Compound  Symmetry  System  observed  Functional  Calculated VBM–CBM gap [eV]
Mg2AlGa3O8  #166  under +1.5% shear between [11-20] and [1-100]  -  HSE06  5.38
RhPt5  C2/m  +3.6% uniaxial strain along [100], other dimensions held  -  HSE06  0.00
monoclinic zirconium oxide  #14  [010] axis strained uniaxially by -3.6%  unstrained ZrO2 (P21/c): band gap = 5.5 eV  PBEsol  3.82
Mg5SSe4  #139  +1.5% (001) biaxial strain  -  evGW@r²SCAN  3.40
ZnTe  F-43m  at 2 GPa  ZnTe (F-43m) at ambient pressure: band gap = 2.2 eV (approximate)  HSE06  2.43
Cs2Sr2AsSb  P4mm  -  -  r²SCAN+rVV10  1.60
Y4ScAlN6  #12  -  -  HSE06  1.30
InGa3SbAs3  Amm2  at 0.5 GPa  -  M06  1.12
BaSrSb2O4Cl2  #38  -  -  GW (G0W0@r²SCAN)  4.68
Sr2Ag2S2Se  C2/m  -  -  DD-RSH-CAM+SOC  2.35
1T-titanium disulphide  -  +2% axial strain along [11-20] at fixed cross-section  unstrained TiS2 (C6 (CdI2 type), P-3m1): optical gap = 0.7 eV (298 K, near-stoichiometric, slightly Ti-rich)  HSE06+D3(BJ)  0.43
In4AlAsBi4  #160  -  -  LDA  0.00